Calculated properties

* trigonal As3B2Ga2Sb [P3m1], +2% biaxial strain in the (10-10) plane, other dimensions held: GGA-PBEsol calculated bandgap energy 0.00 eV
* monoclinic CoGe2Ir2PtSi6 [Pm], -1% biaxial strain in the (001) plane: MS-PBEl calculated bandgap energy 0.00 eV
* 1T-niobium ditelluride: PBEsol+D3(BJ)-ATM calculated bandgap energy 0.00 eV; vs expt.: NbTe2 (phase not stated): band gap 0 eV (metallic, no gap)
* monoclinic Bi2ClS3ScSe [Cm]: HSE calculated bandgap energy 2.54 eV
* hexagonal MoS8W3 [P-6m2]: HSE03 calculated bandgap energy 1.26 eV; vs expt.: Mo0.25W0.75S2 (alloy, P63/mmc): optical gap 1.9 eV (1 layer, reflectance contrast at room temperature)
* In3PAsSb [Pm], -3.6% uniaxial strain along [100]: HSE calculated bandgap energy 0.27 eV
* tetragonal B2Co9Ge4 [I-42m], +1.5% uniaxial strain along [001]: GGA-PBEsol calculated bandgap energy 0.00 eV
* hexagonal HfSe [P63/mmc]: HSE calculated bandgap energy 0.00 eV
* monoclinic Al4As2GaInSb4 [Cm]: vdW-DF2 (remark: doubtful: the gap is so narrow that the bands may be crossed or inverted) calculated bandgap energy 0.11 eV
* triclinic C8H6N2O2Te4 [P-1], -1% biaxial strain in the (010) plane: HSEsol calculated bandgap energy 0.00 eV
* tetragonal AlTa2V3 [P4/mmm]: HISS+SOC calculated bandgap energy 0.00 eV
* rhombohedral AuBi2Cs3K2 [R-3m], +3.6% shear strain between [0001] and [11-20]: r²SCAN calculated bandgap energy 0.89 eV
* rhombohedral Ge2O6SrZn [R-3]: LDA calculated bandgap energy 2.91 eV
* trigonal Hf2S4Se6Sn3 [P3m1], -0.75% biaxial strain in the (0001) plane: TASK calculated bandgap energy 1.15 eV
* monoclinic AsFO [P21], started as P1: DD-r²SCANH calculated bandgap energy 6.58 eV
* anti-Ruddlesden–Popper Ca4As2O [I4/mmm], -0.75% biaxial strain in the (100) plane: GGA-PBEsol calculated bandgap energy 1.05 eV